Computed values

Q: What does LDA give for ordered Mo₀.₅W₁.₅Ta in Cmm2, #35?
A: The V/N is 16.0 Å^3/atom.

Task: estimate the PET-OMat-S (machine-learned potential) result for Al1 C2 Cs1 O6 in R-3, #148.
Answer: V/N 13.5 Å^3/atom

Task: estimate the r²SCAN+SOC result for TiW2Pt in Ama2.
Answer: V/N 15.6 Å^3/atom

Task: estimate the PET-MAD-S 1.6 (machine-learned potential) result for BaCaAg2As2 in P-3m1 (-2% biaxial strain in the (11-20) plane).
Answer: V/N 24.2 Å^3/atom

Task: estimate the LDA result for In1 Se2 Y1 in R-3m, #166.
Answer: V/N 26.2 Å^3/atom

Experimentally, Au5Sn (R32) at ambient pressure has a volume of 17.88 Å³/atom (diffraction).
Task: estimate the HSE06 result for Au5Sn in R32 (at 10 GPa).
Answer: V/N 17.2 Å^3/atom

Task: estimate the HSE06 result for B4 Mo1 Nb1 Ti2 in Amm2, #38.
Answer: V/N 10.5 Å^3/atom

Task: estimate the r2SCAN result for As1 Li2 Mg2 Sb1 in P4mm, #99.
Answer: V/N 22.3 Å^3/atom

Task: estimate the LDA result for S2 Se4 Ti2 Zr1 in P3m1, #156.
Answer: V/N 20.5 Å^3/atom

Task: estimate the optB86b-vdW result for Rh1 Ti4 in R-3m, #166.
Answer: V/N 15.6 Å^3/atom

Q: What does optB88-vdW give for ZrSn3S7Se in P3m1?
A: The V/N is 23.8 Å^3/atom.

Task: estimate the AM05 result for SiWCN in P3m1.
Answer: V/N 10.7 Å^3/atom

Task: estimate the WC result for Ag2 B1 In1 S4 in I-4, #82.
Answer: V/N 19.6 Å^3/atom

In the lab, SiC (8-layer polytype, P63mc) at ambient pressure shows a volume of 10.34 Å³/atom (diffraction).
Task: estimate the PBEsol result for 8H-silicon carbide (pressurized to 4 GPa).
Answer: V/N 10.2 Å^3/atom

Q: What does MACE-MPA-0 (machine-learned potential) give for Bi1 La1 O2 Se1 in P2₁/m, #11 (-1.5% [001] uniaxial strain)?
A: The V/N is 21.3 Å^3/atom.

In experiments on CsNO3 (P31), the volume is 18.00 Å³/atom (diffraction).
Q: What does HSE06 give for cesium nitrate in R3m, #160?
A: The V/N is 21.7 Å^3/atom.